CsOsF6 (R-3): theory against experiment

Lattice constant a
- calculated, HSE06: 8.123 Å
- expt.: 7.85 Å (powder XRD)

Lattice constant c
- calculated, HSE06: 8.267 Å
- expt.: 8.12 Å (powder XRD)